Calculated properties

LAK predicts that orthorhombic perovskite yttrium indate has a computed largest spacing between adjacent energy levels near the Fermi level of 3.793 eV and a computed occupied-unoccupied gap of 3.793 eV. Experiment gives YInO3 (P63cm) a band gap of 3.8 eV (powder, diffuse reflectance edge). DD-RSH-CAM predicts that Bi substituting for Te (next to 1 Cd, 1 Hg and 2 Mg) in Mg2CdHgTe4 in Amm2 (1 in 16) (remark: doubtful: a missing or small moment may come from starting with too little spin, or none) has a computed largest spacing between adjacent energy levels near the Fermi level of 1.100 eV, a computed occupied-unoccupied gap of 0.000 eV, a cell spin magnetic moment of 0.000 Bohr magnetons and a max. atomic spin moment m<sub>s</sub> of 0.000 Bohr magnetons. DFT (PBEsol) predicts that Br<sub>Te</sub><sup>0</sup> in BiSr<sub>4</sub>Te<sub>2</sub>Br in I4/mmm (32-atom cell) has a computed largest spacing between adjacent energy levels near the Fermi level of 0.857 eV and a computed occupied-unoccupied gap of 0.000 eV. HSE06 hybrid DFT predicts that Se<sub>Te</sub><sup>0</sup> (site 1 of 3) in ZnCd<sub>5</sub>Se<sub>3</sub>Te<sub>3</sub> in P3m1 (36-atom cell) has a computed largest spacing between adjacent energy levels near the Fermi level of 1.077 eV and a computed occupied-unoccupied gap of 1.077 eV. HSE06 hybrid DFT gives Be<sub>Si</sub> in stishovite (silicon dioxide) (1 in 16) a computed largest spacing between adjacent energy levels near the Fermi level of 7.340 eV and a computed occupied-unoccupied gap of 0.000 eV. In experiments on undoped SiO2 (P42/mnm), the optical gap is 8.75 eV (single crystal, 290 K, optical absorption threshold). BEEF-vdW gives Cd substituting for Al (site 1 of 2) in Zn3Al2Se6 in R3 (1 in 8) a computed largest spacing between adjacent energy levels near the Fermi level of 1.872 eV and a computed occupied-unoccupied gap of 0.000 eV. HSE06+D3(BJ) gives HfSn3SSe7 in P3m1 a computed largest spacing between adjacent energy levels near the Fermi level of 1.192 eV and a computed occupied-unoccupied gap of 1.192 eV. r2SCAN meta-GGA predicts that a neutral Tl vacancy in Na2LiTlCl6 in R3 (40-atom cell) has a computed largest spacing between adjacent energy levels near the Fermi level of 1.538 eV and a computed occupied-unoccupied gap of 1.538 eV. HSE03 predicts that a 2D form of PdSeO<sub>3</sub> (palladium(II) selenite) has a computed largest spacing between adjacent energy levels near the Fermi level of 1.987 eV and a computed occupied-unoccupied gap of 1.987 eV. HSE06 hybrid DFT predicts that Cl<sub>F</sub> (site 2 of 3) in SbAuF<sub>6</sub> in P-1 (1 in 24) (remark: doubtful: the cell isn't fully relaxed) has a computed largest spacing between adjacent energy levels near the Fermi level of 3.390 eV and a computed occupied-unoccupied gap of 3.390 eV. DFT (PBEsol) gives a neutral Sn vacancy in NaBaAgSnS4 in I-4 (32-atom cell) a computed largest spacing between adjacent energy levels near the Fermi level of 0.846 eV and a computed occupied-unoccupied gap of 0.000 eV. HSE06 hybrid DFT predicts that ordered In<sub>0.875</sub>Ga<sub>0.125</sub>P<sub>0.5</sub>As<sub>0.5</sub> in Pmm2 has a computed largest spacing between adjacent energy levels near the Fermi level of 0.907 eV and a computed occupied-unoccupied gap of 0.907 eV.